DFT results

* BiCdLi (F-43m), on the lattice of LiMgBi: PET-OMat-S (machine-learned potential) G_VRH 22.63 GPa, polycrystalline Young's modulus (Hill) 57.17 GPa, single-crystal elastic constant C11 63.58 GPa, single-crystal elastic constant C12 28.58 GPa, single-crystal elastic constant C44 26.87 GPa, Hill-averaged Poisson ratio 0.263
* MgAl2ZrO6 (I-42m), at 5 GPa: HSE06@PBE calculated band-gap energy 4.6 eV
* Li₇KO₄ (P-43m): rSCAN volume per atom 10 Å³/atom
* Si₂GeN₄ (P2₁/m), +3.6% shear strain between [100] and [010]: AM05 calculated min. direct gap 3.598 eV
* cubic perovskite PbRbI₃: SevenNet-l3i5 (machine-learned potential) polycrystalline longitudinal sound velocity 2.633 km/s, polycrystalline transverse sound velocity 1.215 km/s, Debye characteristic temperature from elastic data 109.6 K
* ScHF₂ (P4/mmm): MS2 calculated band-gap energy 3.8 eV
* CsCl-type AlRh: DFT (PBE) (remark: without LO-TO splitting) highest phonon wavenumber at q = 0 (without LO–TO splitting) 276 cm⁻¹
* Pd₂PtTiSi₄ (Pm): PET-OMAD-S (machine-learned potential) (remark: without LO-TO splitting) highest phonon wavenumber at q = 0 (without LO–TO splitting) 403 cm⁻¹
* Pb₄SSe₂Te (R3m), -1% biaxial strain in the (0001) plane: DFT (PBE) direction-averaged hole mass mh (harmonic mean) 0.132 m_e, strain energy 1.354 meV per atom, avg. in-plane stress (+ = tension) -0.700 GPa
* rock salt SnSb (Fm-3m), +1.6% biaxial strain in the (001) plane: SevenNet-l3i5 (machine-learned potential) strain energy 5.239 meV per atom, avg. in-plane stress (+ = tension) 1.707 GPa
* CuSO₄ (Pmn2₁): DFT (PBEsol) calculated density 4.019 g/cm3, mean NN distance 1.573 Å, a-axis lattice constant 5.448 Å, lattice parameter b 5.045 Å, cell parameter along the c axis 4.798 Å, average distance from the Cu site to its 6 nearest neighbors 2.105 Å [experiment: CuSO4 (chalcocyanite, Pnma): density 3.902 g/cm³ (synthetic, from X-ray cell)]
* LaLuAl2O6 (I-42m), +2% uniaxial strain along [110]: DFT (PBE) average strain perpendicular to the loading direction -0.507 %
* Bi₄S₃Te₃ (Cm): PBE+D3(BJ) a-axis lattice constant 19.41 Å, lattice parameter b 4.195 Å, cell parameter along the c axis 7.248 Å, calculated density 7.461 g/cm3, mean NN distance 2.926 Å, interaxial angle β in the conventional cell 97.28 °
* SnGeSe₄ (I-4): WC (remark: doubtful: it relaxed to a cell whose proportions differ from the given one's by over 8%) volume per atom 28 Å³/atom
* Pb₂MgTeO₆ (P4/mmm), P4/mmm order with 67% unlike pairs: PET-OMat-S (machine-learned potential) volume per atom 13 Å³/atom [experiment: Pb2MgTeO6 (Fm-3m): volume 12.72 Å³/atom (diffraction)]
* Zr₂Hf₃C₅ (C2/m): r2SCAN meta-GGA volume per atom 13 Å³/atom
* HfNi3Si2Ge2 (Pm), at 3 GPa: MACE-MPA-0 (machine-learned potential) volume per atom 14 Å³/atom
* Mg2TiSiO6 (R3): DFT (PBE) average electron effective mass 2.05 m_e
* InGa2AlSb4 (Cm): r2SCAN meta-GGA volume per atom 31 Å³/atom
* Ti₂Na₂Sb₂O (I4/mmm), +3.6% biaxial strain in the (110) plane, other dimensions held: DFT-LDA magnetic moment 0.0 Bohr magnetons per atom
* rock salt NaH, +1% biaxial strain in the (001) plane, other dimensions held: SCAN strain energy 0.336 meV per atom, avg. in-plane stress (+ = tension) 0.592 GPa
* CoAl3 (R-3m): DFT (PBEsol) magnetic moment 0.1 Bohr magnetons per atom
* CdZnS2 (P-4m2), +1% biaxial strain in the (110) plane: PBE+D3 strain energy 0.827 meV per atom, avg. in-plane stress (+ = tension) 0.647 GPa
* 4H-Ge: PW91 (remark: without LO-TO splitting) highest phonon wavenumber at q = 0 (without LO–TO splitting) 274 cm⁻¹ [experiment: Ge (diamond, Fd-3m): highest zone-centre phonon 300.7 cm⁻¹ (single crystal, 298 K, Raman scattering)]
* Sn₂CuAu (P-3m1): DFT (PBE) N(E) within ~0.2 eV of EF 0.341 states/eV per atom, mean carrier speed at the Fermi energy 11.06 10⁵ m/s
* In (Fm-3m): DFT (PBEsol) calculated band-gap energy 0.0 eV [experiment: In (I4/mmm): band gap 0 eV (a metal, no gap)]
* MnPSe₃ (R-3), at 8 GPa: HSE06 hybrid DFT magnetic moment 0.0 Bohr magnetons per atom
* MgPbO2 (P4mm): DFT-LDA volume per atom 16 Å³/atom
* AlBiSc₂O₆ (R3): SevenNet-0 (machine-learned potential) (remark: without LO-TO splitting) highest phonon wavenumber at q = 0 (without LO–TO splitting) 625 cm⁻¹
* ZrSe₂, atomically thin sheet: DFT (PBE) calculated min. direct gap 1.100 eV
* TiZr₂N₃ (P2/m): DFT (PBE) N(E) within ~0.4 eV of EF 0.379 states/eV per atom
* PtNbSe₂Te₂ (P2/m): PBE+D3(BJ) calculated density 8.317 g/cm3, mean NN distance 2.615 Å, a-axis lattice constant 5.832 Å, lattice parameter b 3.683 Å, cell parameter along the c axis 6.517 Å, interaxial angle β in the conventional cell 90.09 °